Simulation summary

Task: estimate the r2SCAN+rVV10 result for BaYTe2 (R-3m).
Answer: width of hyperbolic range 0.00 eV and mean interband ε2 from 800 to 2500 nm 3.6

Task: estimate the r²SCAN result for tetragonal BaMg4Zn4 (P4_2/nmc, #137) (remark: metallic, and in good metals electrons carry most of the heat).
Answer: bulk over shear modulus 3.66, longitudinal sound speed 3.72 km/s, transverse sound speed 1.67 km/s, mean sound speed 1.88 km/s, Debye temperature 197 K and minimum lattice thermal conductivity 0.49 W/(m K)

Q: What does r2SCAN+rVV10 give for tetragonal CeNBr (P4/nmm, #129)?
A: The electrons per atom (filled shells, Ce 5d) is 1.8, the band centre from the valence band top (filled shells, Ce 5d) is -2.70 eV, the electrons per atom (filled shells, Ce 4f) is 1.0, the band centre from the valence band top (filled shells, Ce 4f) is -0.87 eV, the electrons per atom (filled shells, N 2p) is 3.6 and the band centre from the valence band top (filled shells, N 2p) is -1.46 eV.

Q: What does r²SCAN give for Fe6Co (C2/m)?
A: The energy of formation is -0.08 eV/atom.

Q: What does r2SCAN shifted to the HSE06 gap give for tetragonal HgSbF6 (P4_2/mcm, #132)?
A: The refractive index at 589 nm (across c) is 0.94 and the refractive index at 589 nm (along c) is 0.23.

Q: What does r2SCAN+rVV10 give for triclinic C19H16N2O (P-1, #2)?
A: The electrons per atom (filled shells, N 2p) is 3.4 and the band centre from the valence band top (filled shells, N 2p) is -4.73 eV.

Task: estimate the HSE result for rhombohedral Na4Er3TmSe8 (R-3m, #166) (remark: 4f levels left out).
Answer: calculated band gap 2.67 eV

Q: What does r²SCAN give for cubic Lu6Cu23 (Fm-3m, #225)?
A: The interband ε2 (0.5 eV) is 132, the interband ε2 (0.75 eV) is 67, the interband ε2 (1 eV) is 52, the interband ε2 (1.25 eV) is 24, the interband ε2 (1.5 eV) is 16 and the interband ε2 (2 eV) is 12.

Q: What does r2SCAN+rVV10 shifted to the HSE06 gap give for C9H7AgBF4N7 (P21/m)?
A: The refractive index at 589 nm (at 31° from c) is 1.51, the refractive index at 589 nm (at 28° from a) is 1.85 and the refractive index at 589 nm (along b) is 1.96.

Task: estimate the r2SCAN+rVV10 result for monoclinic C5H10Cl2O2 (Cc, #9).
Answer: volume 9.5 Å³/atom
Experimentally, C5H10Cl2O2 (Cc) has a volume of 10.11 Å³/atom (140 K, diffraction).

Q: What does HSE give for orthorhombic La3SbO7 (Cmcm, #63)?
A: The calculated band gap is 4.53 eV.

Q: What does r²SCAN give for SnVS2 (R-3m)?
A: The reflectance (450 nm) is 38 %, the reflectance (550 nm) is 41 %, the reflectance (633 nm) is 46 % and the reflectance (650 nm) is 48 %.